{"formula": "KBiO2", "sg": "C2/c", "xc": "r2SCAN", "high-frequency relative permittivity": 3.95, "wavenumber of the softest optical phonon [cm^-1]": 66, "highest phonon frequency at Γ with the non-analytical term correction [cm^-1]": 590, "in-phase vibration frequency of K and its periodic replicas [cm^-1]": 140}
{"formula": "trigonal Th2(CN2)N2", "sg": "P-3m1", "xc": "r2SCAN", "high-frequency relative permittivity": 5.58, "lowest zone-centre optical mode frequency [cm^-1]": 92, "highest phonon frequency at Γ with the non-analytical term correction [cm^-1]": 2190, "mean wavenumber of the polar vibrational modes [cm^-1]": 233}
{"formula": "orthorhombic Li4SnS4", "xc": "r2SCAN", "high-frequency relative permittivity": 4.17, "lowest zone-centre optical mode frequency [cm^-1]": 35, "highest phonon frequency at Γ with the non-analytical term correction [cm^-1]": 475}
{"formula": "hexagonal TeO2", "sg": "P6_2", "xc": "HSE06", "high-frequency relative permittivity": 3.96, "lowest zone-centre optical mode frequency [cm^-1]": 65, "highest phonon frequency at Γ with the non-analytical term correction [cm^-1]": 780, "experiment": "TeO2 (alpha, tetragonal paratellurite, P41212): electronic permittivity 5.38 (single crystal, along c, 300 K, FT-IR reflectance)"}
{"formula": "orthorhombic Cs2PoSeS", "sg": "Imm2", "xc": "r2SCAN", "high-frequency relative permittivity": 5.96, "lowest zone-centre optical mode frequency [cm^-1]": 34, "highest phonon frequency at Γ with the non-analytical term correction [cm^-1]": 242, "mean wavenumber of the polar vibrational modes [cm^-1]": 52}
{"formula": "olivine-type MgAl2S4", "xc": "r2SCAN", "high-frequency relative permittivity": 4.97, "lowest zone-centre optical mode frequency [cm^-1]": 71, "highest phonon frequency at Γ with the non-analytical term correction [cm^-1]": 541, "mean wavenumber of the polar vibrational modes [cm^-1]": 287}
{"formula": "orthorhombic NaHfF5", "sg": "Cmcm", "xc": "r2SCAN", "high-frequency relative permittivity": 2.05, "lowest zone-centre optical mode frequency [cm^-1]": 45, "highest phonon frequency at Γ with the non-analytical term correction [cm^-1]": 615}
{"formula": "PbICl", "sg": "C2/m", "xc": "r2SCAN", "high-frequency relative permittivity": 6.11}
{"formula": "Suzuki-type Li6MgBr8", "sg": "Fm-3m", "xc": "r2SCAN", "high-frequency relative permittivity": 3.18, "lowest zone-centre optical mode frequency [cm^-1]": 68, "highest phonon frequency at Γ with the non-analytical term correction [cm^-1]": 356}
{"formula": "monoclinic Hf3GeO8", "sg": "P2/c", "xc": "r2SCAN", "high-frequency relative permittivity": 4.57, "lowest zone-centre optical mode frequency [cm^-1]": 42, "highest phonon frequency at Γ with the non-analytical term correction [cm^-1]": 784, "mean wavenumber of the polar vibrational modes [cm^-1]": 74}
{"formula": "M'-LuTaO4", "sg": "P2/c", "xc": "r2SCAN", "high-frequency relative permittivity": 4.40, "lowest zone-centre optical mode frequency [cm^-1]": 93, "highest phonon frequency at Γ with the non-analytical term correction [cm^-1]": 830, "mean wavenumber of the polar vibrational modes [cm^-1]": 170, "experiment": "electronic permittivity 4.18 (M'-type fergusonite, P2/a, ceramic, 300 K, infrared reflectivity fit)"}
{"formula": "rhombohedral BiPaO4", "sg": "R-3m", "xc": "r2SCAN", "high-frequency relative permittivity": 6.19, "lowest zone-centre optical mode frequency [cm^-1]": 51, "highest phonon frequency at Γ with the non-analytical term correction [cm^-1]": 592}
{"formula": "Tl2HfSe3", "sg": "P21/m", "xc": "r2SCAN", "high-frequency relative permittivity": 9.31}
{"formula": "hexagonal Rb2C3O3", "sg": "P-62m", "xc": "r2SCAN", "high-frequency relative permittivity": 2.45, "lowest zone-centre optical mode frequency [cm^-1]": 71, "highest phonon frequency at Γ with the non-analytical term correction [cm^-1]": 1826}
{"formula": "SrBrO2(ClO2)", "sg": "Cm", "xc": "r2SCAN", "high-frequency relative permittivity": 3.34, "lowest zone-centre optical mode frequency [cm^-1]": 65, "highest phonon frequency at Γ with the non-analytical term correction [cm^-1]": 840}
{"formula": "monoclinic Cs2KSc3Hf2S10", "sg": "C2/m", "xc": "r2SCAN", "high-frequency relative permittivity": 5.12}